Calculated properties

Crystal, Symmetry, System, Functional, Remark, Result, expt.
Sc2GaAlO6, Cm, -, MACE-MPA-0 (machine-learned potential), without LO-TO splitting, top optical phonon 743 cm-1, -
trigonal ordered MoSe1.5Te0.5, P-3m1, -, PBE+D3(BJ), -, lattice constant a 3.331 Å; lattice constant c 25.95 Å; density 7.411 g/cm³; mean distance to the nearest neighbour 2.561 Å, -
Mg2ZnO3, P-3m1, "+1.6% uniaxial strain along [0001], other dimensions held", r2SCAN+D4, -, calculated band gap 3.8 eV, -
SnSSe, -, sheet, DFT (LDA), -, calculated band gap 0.9 eV, -
monoclinic Si2GeO6, C2, +2.25% biaxial strain in the (001) plane, DFT-PBEsol, doubtful, hole mass (harmonic mean over directions) 3.176 m_e, -
hexagonal ordered W0.25Mo0.75S2, P-6m2, -, PBE+D3(BJ), -, lattice constant a 3.150 Å; lattice constant c 24.17 Å; density 5.823 g/cm³; mean distance to the nearest neighbour 2.402 Å, -
trigonal ordered Cd0.5Hg0.5Se, P3m1, -3% biaxial strain in the (11-20) plane, PET-MAD-S 1.6 (machine-learned potential), without LO-TO splitting, top optical phonon 187 cm-1, -
tetragonal RbCs2Cl3, I4/mmm, -, SevenNet-l3i5 (machine-learned potential), -, elastic constant C44 1.33 GPa, -
rhombohedral NbTa2TiN4, R3m, at 8 GPa, r2SCAN+SOC, -, density of states within about 0.2 eV of the Fermi level 0.409 states/eV per atom, -
NiAs-type CrTe, P63/mmc, -1% uniaxial strain along [11-20], MACE-MPA-0 (machine-learned potential), -, volume 23 Å³/atom, unstrained CrTe (P63/mmc): volume = 21.31 Å³/atom (diffraction)
chromium thiophosphate, -, "2D form, -0.5% biaxial strain in its plane", DFT-PBE, -, largest spin moment on one atom 3.119 μB, -
TaZrN2, P4/mmm, -, MACE-MPA-0 (machine-learned potential), -, volume 12 Å³/atom, -